Compound & Space group & Functional & Remark & Enthalpy of formation [eV/atom] & experiment \\
\hline
tetragonal AgSbTe$_{2}$ (silver antimony telluride) & P4$_{2}$/mmc, no. 131 & DFT (r2SCAN) & - & 0.05 & AgSbTe2 (Fm-3m): formation enthalpy = -44.5 kJ/mol (298 K, EMF) \\
tetragonal HfSiO$_{4}$ (hafnium silicate) & P$\bar{4}$m2, no. 115 & DFT (r2SCAN) & - & -2.90 & HfSiO4 (hafnon (zircon structure), I41/amd): formation enthalpy = -3.5422 eV/atom (298 K, drop solution calorimetry) \\
γ-zirconium monohydride & - & SevenNet-l3i5 (machine-learned potential) & - & -0.42 & - \\
hexagonal Hf$_{3}$Bi$_{2}$S$_{3}$ & P$\bar{6}$2m, no. 189 & DFT (PBEsol) & - & -0.85 & - \\
monoclinic Cu$_{2}$SnGeO$_{4}$ & Cm, no. 8 & DFT (LDA) & doubtful: it relaxed to a cell whose proportions differ from the given one's by over 8% & -0.95 & - \\
monoclinic Fe$_{5}$Pt$_{2}$Ni$_{3}$ & P2/m, no. 10 & DFT (r2SCAN) & doubtful: it includes the strain energy of another functional's geometry & -0.16 & - \\
orthorhombic HfZrNbN$_{3}$ & Imm2, no. 44 & DFT (PBEsol) & - & -1.74 & - \\
SnWO5 & Pm & DFT (PBEsol) & doubtful: it includes the strain energy of another functional's geometry & -1.82 & - \\
rhombohedral TaReS$_{2}$Se$_{2}$ & R3m, no. 160 & PBE+D3(BJ) & - & -0.64 & - \\
orthorhombic ZrMo$_{2}$TiSi$_{4}$ & Pmm2, no. 25 & PET-OMAD-S (machine-learned potential) & - & -0.42 & - \\
tetragonal CoGa$_{3}$ & P4$_{2}$/mnm, no. 136 & MS2 & doubtful: it includes the strain energy of another functional's geometry & -0.29 & formation enthalpy = -117.6 kJ/mol (powder, 298 K, direct synthesis calorimetry) \\
cubic La$_{2}$ScTiO$_{6}$ & Fm$\bar{3}$m, no. 225 & rSCAN & doubtful: it includes the strain energy of another functional's geometry & -3.61 & - \\
paraelectric lithium niobate & R$\bar{3}$c, no. 167 & DFT (PBEsol) & doubtful: it includes the strain energy of another functional's geometry & -2.61 & LiNbO3 (hexagonal, R3c): formation enthalpy = -1365.2 kJ/mol (298 K) \\
Ti3TaNb4Ru8 & P4mm & DFT (r2SCAN) & - & -0.49 & - \\
trigonal YScInN$_{3}$ & P3m1, no. 156 & DFT (r2SCAN) & doubtful: it includes the strain energy of another functional's geometry & -1.36 & - \\
monoclinic Ti$_{2}$Sn$_{2}$S$_{5}$Se$_{3}$ & Pm, no. 6 & rev-vdW-DF2 & - & -0.83 & - \\
monoclinic Pt$_{4}$GeSi$_{3}$ & Pm, no. 6 & DFT (PBE) & doubtful: it includes the strain energy of another functional's geometry & -0.59 & - \\
PtWSe4 & P2/m & rev-vdW-DF2 & - & -0.20 & - \\
monoclinic Mg$_{2}$CdZnO$_{4}$ & C2, no. 5 & DFT (PBEsol) & - & -1.98 & - \\
AgCuPdIn & F-43m & DFT (LDA) & doubtful: it includes the strain energy of another functional's geometry & -0.18 & - \\
tetragonal V$_{2}$O$_{5}$ (vanadium pentoxide) & I4/mmm, no. 139 & DFT (r2SCAN) & - & -2.24 & V2O5 (Pmmn): formation enthalpy = -373 kcal/mol (298 K) \\
trigonal AuBiSe$_{2}$ & P3m1, no. 156 & DFT (PBEsol) & - & 0.02 & - \\
rhombohedral AuInI$_{4}$ & R$\bar{3}$m, no. 166 & MACE-MPA-0 (machine-learned potential) & doubtful: it includes the strain energy of another functional's geometry & -0.33 & - \\
orthorhombic Li$_{2}$BrCl & Imma, no. 74 & LAK & doubtful: it includes the strain energy of another functional's geometry & -1.97 & - \\